According to r2SCAN, LuInSe2 (space group R3m) has a lowest optical-branch frequency at the BZ center (negative for an imaginary mode) of 37.59 cm-1.
According to LDA, Hf3N4 (space group C2/m) has a volume per atom of 12.7 Å³/atom. As measured, Hf3N4 (I-43d) has a volume of 10.75 Å³/atom (diffraction).